First-principles data

cadmium selenide in Fm-3m, cubic, +3.6% [111] uniaxial strain
functional: PBE
calculated band gap: 0.00 eV
experiment: unstrained CdSe (α, P63mc): band gap = 1.74 eV (298 K)

Ca3CdO4 in Cmmm, orthorhombic, -1.5% [100] uniaxial strain
functional: PBEsol
calculated band gap: 2.68 eV

rutile magnesium fluoride, +0.8% [110] uniaxial strain
functional: HSE06
calculated band gap: 9.12 eV
experiment: unstrained MgF2 (P42/mnm): band gap = 12.2 eV

TiTaCSi in R3m
functional: LDA
calculated band gap: 0.00 eV

Ba3AsBi in P6_3/mmc, hexagonal
functional: PBE+D3
calculated band gap: 0.00 eV

copper antimony ditelluride in R-3m, rhombohedral
functional: PBE
calculated band gap: 0.00 eV

PtAl4 in Ccce, orthorhombic
functional: RPBE
calculated band gap: 0.00 eV

Li4ClI3 in Cm, monoclinic, P = 0.5 GPa
functional: PBE
calculated band gap: 4.28 eV

Sn4S3Se in Imm2, orthorhombic, -3% [100] uniaxial strain
functional: HSE06@PBE
remark: doubtful: the k-points may have missed a band edge, or a crossing of bands
calculated band gap: 0.53 eV
experiment: SnS0.75Se0.25 (alloy, orthorhombic, Pnma): smallest direct gap = 1.2 eV (film, UV-Vis transmission)

BaCaTi2O6 in Fm-3m, cubic
functional: WC
calculated band gap: 1.84 eV

NbNiAl2 in I-4m2, tetragonal, (001) biaxial strain, ε_∥ = +3%, ε_⊥ = 0
functional: PBE
calculated band gap: 0.00 eV

Ga3Te2Se, two-dimensional crystal, biaxial in-plane strain ε = +3%
functional: PBE0@PBE
calculated band gap: 2.46 eV

PbZnO2 in P4mm, tetragonal
functional: rev-vdW-DF2
calculated band gap: 1.58 eV

Hf3SnO8 in C222
functional: HSE06@PBE
calculated band gap: 5.91 eV

LaBiGa2O6 in P4/mmm, tetragonal, P = 3 GPa
functional: mBJ
calculated band gap: 3.38 eV

Ba3Zr2HfO9 in P-3m1, trigonal
functional: HSE06@PBE
calculated band gap: 5.09 eV